Q: What does r2SCAN give for Ni$_2$Pd$_2$Au$_3$In$_2$ (Cm, No. 8)?
A: The ΔH$_f$ is -0.19 eV/atom.

Q: What does PBEsol give for the (110) surface of Ta$_2$VFe (P4/mmm, No. 123) (4.3 Å thin film)?
A: The density of states N(E) averaged over approximately E$_F$ ± 0.2 eV is 1.468 states/eV per atom and the max. atomic spin moment m$_s$ is 0.000 μB.

Task: estimate the MACE-MPA-0 (machine-learned potential) result for the (110) surface of HfTiCu (P4/nmm, No. 129) (10.8 Å thin film).
Answer: E$_{surf}$ 1.68 J/m2

Q: What does PET-MAD-S 1.6 (machine-learned potential) give for a neutral Ga vacancy in La5Pd2Ga (Fmmm) (32-atom cell, from the pure elements)?
A: The defect formation enthalpy ΔH$_f$ is 2.14 eV.

Q: What does PBEsol give for FePtAu$_4$ (C2/m, No. 12)?
A: The ΔH$_f$ is 0.07 eV/atom.

Q: What does LDA give for the (110) surface of CaHf4Zn5 (P4/mmm) (7.0 Å film)?
A: The density of states N(E) averaged over approximately E$_F$ ± 0.2 eV is 0.933 states/eV per atom.

Q: What does HSE06 give for V$_\text{C}^{×}$ (site 3 of 3) in GaSi$_3$C$_3$N (Pm, No. 6) (cell size N$_{atoms}$ = 32)?
A: The calculated widest band gap in the vicinity of the Fermi level is 1.621 eV and the calculated HOMO-LUMO gap is 1.536 eV.

Q: What does MS1 give for a neutral Se vacancy in CsRbTeSe (P3m1) (36-atom cell, from the pure elements) (remark: doubtful: it includes the strain energy of another functional's geometry)?
A: The defect formation enthalpy ΔH$_f$ is 0.82 eV.

Task: estimate the r2SCAN result for Ca$_3$Pd$_4$Al$_4$ (I$\bar{4}$2m, No. 121).
Answer: a-axis lattice constant 7.717 angstrom and c lattice constant 7.717 angstrom

Task: estimate the v2-sregTM result for the (010) surface of Ag$_3$Cd$_2$BiO$_6$ (C2/m, No. 12) (10.1 Å thin film).
Answer: CBM depth below vacuum 5.03 eV

Q: What does r2SCAN give for V$_\text{Sc}^{×}$ (next to 5 Cl and 1 Ni) in Sc$_7$NiCl$_{12}$ (R$\bar{3}$, No. 148) (cell size N$_{atoms}$ = 40)?
A: The total spin moment m$_s$ of the cell is 1 μB and the max. atomic spin moment m$_s$ is 0.420 μB.

Q: What does PBEsol give for C$_\text{N}^{×}$ in CrTiCN (P$\bar{1}$, No. 2) (32-atom simulation cell, with respect to the elemental phases)?
A: The defect formation enthalpy ΔH$_f$ is 1.52 eV.

Task: estimate the PBEsol result for the (110) surface of RuCoCu$_2$ (P4/mmm, No. 123) (3.5 Å thin film).
Answer: calculated electronic band gap 0.00 eV

Q: What does BEEF-vdW give for NbMnRu$_2$ (C2/m, No. 12)?
A: The density of states N(E) averaged over approximately E$_F$ ± 0.4 eV is 0.661 states/eV per atom, the spin polarization near E$_F$ is 28.65 % and the max. atomic spin moment m$_s$ is 3.284 μB.

Task: estimate the HSE06 result for the (110) surface of IrRhZnGa (F$\bar{4}$3m, No. 216) (4.2 Å thin film).
Answer: electron work function 4.83 eV

Task: estimate the PET-MAD-S 1.6+D3(BJ) (machine-learned potential) result for a 2D sheet of B$_2$S$_2$O$_9$ (C2, No. 5) (2 layers thick).
Answer: energy of cleavage 0.23 J/m2

Q: What does PET-OMat-S (machine-learned potential) give for Fe$_3$InSn$_2$ (Cmmm, No. 65) (remark: not the ground state)?
A: The compression modulus is 93 GPa.

Task: estimate the HSE06 result for Pb$_\text{Al}$ in CuZn$_2$AlTe$_4$ (I$\bar{4}$2m, No. 121) (1 out of 5).
Answer: a-axis lattice constant 6.141 angstrom, c lattice constant 12.27 angstrom, average distance from the dopant site to its 4 nearest neighbors 2.966 angstrom and lattice volume change on a per-atom basis 2.079 %

Task: estimate the WC result for the (110) surface of half-Heusler LiMgN (7.0 Å thin film).
Answer: calculated electronic band gap 1.36 eV
In experiments on bulk LiMgN (alloy, Fm-3m), the band gap is 3.2 eV (photoacoustic spectroscopy).

Task: estimate the HISS result for a sheet of Zr3S5Te (P31m) (1 layer).
Answer: calculated electronic band gap 1.86 eV

Task: estimate the r2SCAN result for Cd$_2$Zn$_2$S$_3$Se (P2, No. 3).
Answer: a-axis lattice constant 8.045 angstrom, b lattice parameter 5.690 angstrom and c lattice constant 9.009 angstrom

Q: What does HSE06+D3(BJ) give for a neutral Hf vacancy (next to 6 Te) in HfZrSe2Te2 (P3m1) (48-atom cell) (remark: doubtful: the cell, or its vacuum, may be too small for this result)?
A: The density of states N(E) averaged over approximately E$_F$ ± 0.4 eV is 0.169 states/eV per atom.

Q: What does r2SCAN give for V$_\text{Zn}^{×}$ (next to 14 Zn) in HfAgZn$_{14}$ (Amm2, No. 38) (cell size N$_{atoms}$ = 32)?
A: The density of states N(E) averaged over approximately E$_F$ ± 0.4 eV is 0.283 states/eV per atom.

Q: What does HSE06 give for Sr$_2$ZnAsBi (P$\bar{1}$, No. 2)?
A: The calculated widest band gap in the vicinity of the Fermi level is 0.598 eV and the calculated HOMO-LUMO gap is 0.598 eV.

Q: What does rev-vdW-DF2 give for N$_\text{C}$ (next to 1 Si and 3 Ti) in WTiSi$_3$C$_5$ (P3m1, No. 156) (1 out of 20) (remark: doubtful: the cells may differ in a second way, such as a distortion that only some of them made, so their differences needn't come from the stated change)?
A: The density of states N(E) averaged over approximately E$_F$ ± 0.4 eV is 0.297 states/eV per atom.

Q: What does PBEsol give for Mn$_3$CoIr$_2$Si$_6$ (C2/m, No. 12)?
A: The aggregate compressional wave velocity V$_P$ is 6.388 km s⁻¹, the isotropic aggregate V$_S$ is 3.187 km s⁻¹ and the Debye temperature from elastic constants is 473.2 K.

Task: estimate the PBEsol result for CuAg3Zn2Si2S8 (C2).
Answer: aggregate compressional wave velocity V$_P$ 4.993 km s⁻¹, isotropic aggregate V$_S$ 2.366 km s⁻¹ and Debye temperature from elastic constants 294.8 K

Task: estimate the HSE06 result for Co$_4$NiCu (P3m1, No. 156) (remark: doubtful: the run may have ended in a false, metastable or unconverged electronic or spin state).
Answer: density of states N(E) averaged over approximately E$_F$ ± 0.2 eV 0.351 states/eV per atom, spin polarization near E$_F$ -42.90 % and max. atomic spin moment m$_s$ 2.043 μB

Task: estimate the r2SCAN+SOC result for V$_\text{W}^{×}$ (next to 6 Mo and 2 Nb) in NbW$_6$Mo$_5$ (Immm, No. 71) (24-atom simulation cell, with respect to the elemental phases) (remark: doubtful: it includes the strain energy of another functional's geometry).
Answer: defect formation enthalpy ΔH$_f$ 3.35 eV

Q: What does PBEsol give for the (0001) surface of trigonal Na$_3$InCl$_6$ (12.4 Å thin film)?
A: The CBM depth below vacuum is 4.35 eV.

Q: What does r2SCAN+rVV10 give for the (11$\bar{2}$0) surface of CrAlF$_6$ (R$\bar{3}$, No. 148) (12.4 Å thin film)?
A: The max. atomic spin moment m$_s$ is 2.545 μB.

Q: What does PBEsol give for Sc$_3$CoAg$_2$ (Cmmm, No. 65)?
A: The ΔH$_f$ is -0.31 eV/atom.